{"compound": "tetragonal Ca2BeSi2O7", "space_group": "P-421m", "method": "r²SCAN", "mean atomic volume [A^3/atom]": 11, "experimental value": "volume = 11.50 Å³/atom (diffraction)"}
{"compound": "Sr2LaCu2GaO7", "space_group": "Ima2", "system": "at 300 K", "method": "r²SCAN", "frequency at which the normalised accumulated lattice thermal conductivity for 100 nm crystallites reaches 50% [cm-1]": 73, "frequency at which the normalised accumulated lattice thermal conductivity for 100 nm crystallites reaches 90% [cm-1]": 411}
{"compound": "cubic Mg3CdSe4", "space_group": "P-43m", "system": "p-type carriers", "method": "HSE06+SOC", "Seebeck coefficient α for a doping density of 1e+18/cm³ at 600 K [μV K⁻¹]": 681, "Seebeck coefficient α for a doping density of 1e+19/cm³ at 600 K [μV K⁻¹]": 483, "Seebeck coefficient α for a doping density of 1e+20/cm³ at 600 K [μV K⁻¹]": 290, "Seebeck coefficient α for a doping density of 1e+21/cm³ at 600 K [μV K⁻¹]": 129}
{"compound": "orthorhombic PbBiFeTiO6", "space_group": "Imm2", "method": "r2SCAN+U", "remark": "has imaginary modes", "maximum imaginary frequency in the phonon spectrum (given as negative) [cm-1]": -65, "maximum phonon wavenumber [cm-1]": 829, "highest zone-centre LO frequency [cm-1]": 829}